First-principles data

## Al7As5Sb2 (space group R3m), at 6 GPa
hybrid DFT (HSE06) results
theoretical band gap: 0.90 eV

## ordered SnSe0.5S1.5 (space group R-3m)
hybrid DFT (HSE06) results
theoretical band gap: 1.58 eV

## YZr2Au (space group P4mm), on the lattice of YZr2Ni
HISS+SOC results
theoretical band gap: 0.00 eV

## SeICl (space group P1)
optPBE-vdW results
theoretical band gap: 0.73 eV

## CrRh2 (space group P63/mmc), +2% biaxial strain in the (11-20) plane, other dimensions held
PBEsol+DMFT results
theoretical band gap: 0.00 eV

## Cd3Zr (space group P4/mmm)
hybrid DFT (HSE06) results
theoretical band gap: 0.00 eV

## CaMgSi2Al (space group I-4m2)
DFT (r2SCAN) results
theoretical band gap: 0.00 eV

## Co5Ru (space group P-62m)
PBEsol+DMFT results
theoretical band gap: 0.00 eV

## HgSr2O2Cl2 (space group C2/m)
DFT (PBEsol) results
theoretical band gap: 3.42 eV

## ordered RbCl0.25Br0.75 (space group Pm-3m), -2.4% uniaxial strain along [110]
rSCAN results
theoretical band gap: 4.88 eV

## VMoC (space group P21/m)
DFT (PBEsol) results
theoretical band gap: 0.00 eV
experimental value: VMoC (hexagonal): band gap 0 eV (a metal, no gap)

## ordered Mg0.875Cd0.125O (space group Pmmm)
hybrid DFT (HSE06) results
theoretical band gap: 4.67 eV

## Zn2Pt4La (space group I4/mmm), on the lattice of LaNi4Zn2
HSE12+SOC results
theoretical band gap: 0.00 eV

## AlSc2Y2N5 (space group R3m)
CAM-B3LYP+SOC results
theoretical band gap: 3.94 eV

## Al2RhNi (space group P4/mmm)
hybrid DFT (HSE06) results
theoretical band gap: 0.00 eV

## PtScLiSi (space group F-43m), +2% biaxial strain in the (001) plane
DFT (PBEsol) results
theoretical band gap: 1.17 eV

## L12 Ni3Pt (space group Pm-3m), +1% biaxial strain in the (110) plane
DFT (PBEsol) results
theoretical band gap: 0.00 eV

## ordered Ga0.25Al0.75P0.75As0.25 (space group R3m)
hybrid DFT (HSE06) results
theoretical band gap: 2.09 eV

## AsP (space group P-3m1)
HSE06+D3(BJ) results
theoretical band gap: 0.00 eV
experimental value: AsP (alloy, Cmce): band gap 0.23 eV (FTIR absorption)

## PtSnS2Te2 (space group P2/m), -1.2% uniaxial strain along [100]
r2SCAN+rVV10+SOC results
remark: doubtful: the gap is so narrow that the bands may be crossed or inverted
theoretical band gap: 0.12 eV

## PtBaSeO6 (space group P312), on the lattice of BaPtTeO6
DD-r2SCANH results
theoretical band gap: 4.09 eV

## NiAs-type niobium(II) sulfide, -1.5% biaxial strain in the (10-10) plane
DFT-LDA results
theoretical band gap: 0.00 eV

## MgAgCsTe2 (space group I-4m2), +3% uniaxial strain along [100]
PBEsol+D3 results
theoretical band gap: 1.64 eV

## ordered In0.5Al0.5N (space group R-3m)
DSH results
theoretical band gap: 3.14 eV
experimental value: In0.5Al0.5N (alloy, wurtzite, P63mc): optical gap 2.56 eV (film, sputtered on sapphire, degenerate n-type 10^20-10^21 cm-3, Burstein-Moss shifted)

## Ir2VW (space group P4/mmm)
optB88-vdW results
theoretical band gap: 0.00 eV

## scheelite-type barium molybdate(VI) (space group I41/a), +0.8% uniaxial strain along [100]
DFT (PBEsol) results
theoretical band gap: 4.03 eV
experimental value: BaMoO4 (I41/a): optical gap 4.43 eV (at an unstated temperature, by optical absorption, on a single crystal)

## BeCaBaSb2 (space group Cmc21), at 1.5 GPa
DFT (r2SCAN) results
theoretical band gap: 0.38 eV

## HgAg2O4 (space group I41/a)
hybrid DFT (HSE06) results
theoretical band gap: 1.90 eV

## Mg3GeSe4 (space group I-42m), on the lattice of Mg3SnSe4
hybrid DFT (HSE06) results
theoretical band gap: 1.94 eV

## HfCdAu2Se2Te2 (space group Fmm2)
rev-vdW-DF2 results
theoretical band gap: 0.30 eV

## BiNb2K3O9 (space group P-3m1)
DFT-LDA results
theoretical band gap: 1.39 eV

## Ag7Ir (space group Fm-3m), -1.5% biaxial strain in the (001) plane
WC results
theoretical band gap: 0.00 eV